DFT results

Compound & Space group & System & measured & Functional & Remark & Result \\
\hline
vacancy-ordered double perovskite Cl$_{6}$Rb$_{2}$Te & Fm$\bar{3}$m, cubic & (001) plane strained biaxially by -3.6%, remaining dimensions unchanged & unstrained Cl6Rb2Te (Fm-3m): highest zone-centre phonon = 300 cm⁻¹ (powder, Raman) & PBE & without LO-TO splitting & highest optical phonon frequency at Γ 286 cm-1 \\
cubic FeRu & Pm$\bar{3}$m, cubic & - & - & PET-OMat-S (machine-learned potential) & - & Debye temperature Θ$_{D}$ from the average sound velocity 426.0 K \\
monoclinic AlAs$_{7}$In$_{6}$ & Cm, monoclinic & uniaxial strain ε = -1.6% along [100] & - & MACE-MPA-0 (machine-learned potential) & - & strain energy 0.814 meV per atom; uniaxial tensile stress (negative in compression) -0.550 GPa \\
tetragonal BaO$_{2}$Pd & P4/mmm, tetragonal & - & - & PBEsol & doubtful & cell parameter along the c axis 3.746 Å \\